First-principles data

rhombohedral thallium arsenic selenide [R3m] | HSEsol | volume: 28.4 Å³/atom [experiment: volume 28.50 Å³/atom (diffraction)]